Computed values

Zr4PtIn3 (P4/mmm) by HSE06 hybrid DFT → enthalpy of formation -0.57 eV/atom
MgTl2HfTe4 (P4/nbm) by r2SCAN meta-GGA → calculated E_gap 1.44 eV
rhombohedral MgZnSe₂ (R3m, rhombohedral) by HSE06 hybrid DFT → calculated direct band gap 2.750 eV
orthorhombic C₂Cl₄N₃P (Cmcm, orthorhombic), (010) in-plane biaxial strain of +1.5% by rVV10 → strain-induced change in total energy 0.600 meV atom⁻¹, half-trace of the in-plane stress tensor (compression negative) 0.317 GPa
orthorhombic CsNaBi₃ (Fmmm, orthorhombic) by PET-OMAD-S (machine-learned potential) → atomic volume 41.3 Å3/atom
orthorhombic IrRu₅ (Cmmm, orthorhombic) by PBEsol+DMFT → largest local d moment surviving at long times in the paramagnet 0.124 μ_B, highest instantaneous on-site magnetic moment of the d electrons 1.586 μ_B, quasiparticle mass enhancement 1.181
In3AlNAs3 (P3m1) by MACE-MPA-0 (machine-learned potential) → enthalpy of formation -0.11 eV/atom
monoclinic Pd₄AuIn (C2/m, monoclinic), +1.6% (001) biaxial strain, out-of-plane dimension fixed by r2SCAN meta-GGA → density of states N(E) averaged over approximately EF ± 0.2 eV 0.433 states/eV per atom, strain-induced change in total energy 8.799 meV atom⁻¹, half-trace of the in-plane stress tensor (compression negative) 5.279 GPa
BaRa2Al3Si3H3 (R3) by r2SCAN meta-GGA → calculated E_gap 1.05 eV
monoclinic Y₆As₂Sb₃Bi (C2/m, monoclinic), (001) in-plane biaxial strain of -1.5% by HSE06 hybrid DFT → calculated E_gap 0.00 eV
tetragonal Fe₇Ga (I4/mmm, tetragonal) by MACE-MPA-0 (machine-learned potential) (remark: without LO-TO splitting) → highest Γ-point phonon frequency 254 cm-1
hexagonal Zr₄ZnC₂Bi (P6̄m2, hexagonal) by DFT (PBEsol) → atomic volume 17.4 Å3/atom
orthorhombic MnCoB₂ (Pmc2₁, orthorhombic), P = 2 GPa by PBEsol+DMFT → largest local d moment surviving at long times in the paramagnet 0.902 μ_B, highest instantaneous on-site magnetic moment of the d electrons 2.081 μ_B, quasiparticle mass enhancement 1.826
orthorhombic RuCo₂PtRh₂Al₆ (Pmm2, orthorhombic) by HSE06 hybrid DFT → enthalpy of formation -0.96 eV/atom
triclinic C₆H₁₂N₂PdS₄ (P1̄, triclinic), P = 3 GPa by PET-OMat-S+D3(BJ) (machine-learned potential) → atomic volume 9.5 Å3/atom
AuCd-type MoPt, (001) in-plane biaxial strain of +1.5% by r2SCAN meta-GGA → density of states N(E) averaged over approximately EF ± 0.2 eV 0.717 states/eV per atom, mean magnitude of the group velocity on the Fermi surface 3.744 10⁵ m/s, strain-induced change in total energy 12.51 meV atom⁻¹, half-trace of the in-plane stress tensor (compression negative) 8.302 GPa
monoclinic Sr₃WS₆ (C2/m, monoclinic) by SCAN0 → calculated direct band gap 1.940 eV
AgAlSTe (P1), P1 order with 58% unlike pairs by PBEsol+D3(BJ) (remark: doubtful) → direction-averaged hole mass mh (harmonic mean) 0.493 m₀
monoclinic VFe₂Pt₂ (C2/m, monoclinic), uniaxially strained by +2% along [010] by PET-OMat-S (machine-learned potential) → atomic volume 13.7 Å3/atom
Al4SnGeTe2 (I-4), +2.4% uniaxial strain along [110] by HSE06 hybrid DFT → atomic volume 28.8 Å3/atom
triclinic C₁₈H₁₀Cl₂ (P1̄, triclinic) by r2SCAN+D3(BJ) (remark: doubtful: the cell isn't fully relaxed) → atomic volume 10.3 Å3/atom [observed: volume 10.80 Å³/atom (293 K, diffraction)]
tetragonal Cs₂AuH₅ (I4mm, tetragonal) by MS2 → atomic volume 23.0 Å3/atom
tetragonal CrZn (P4/nmm, tetragonal) by HSE06 hybrid DFT → density of states N(E) averaged over approximately EF ± 0.2 eV 0.407 states/eV per atom, mean magnitude of the group velocity on the Fermi surface 4.738 10⁵ m/s
tetragonal CaHfN₂ (P4/nmm, tetragonal) by vdW-DF-cx (remark: doubtful) → effective mass of electrons 0.32 m₀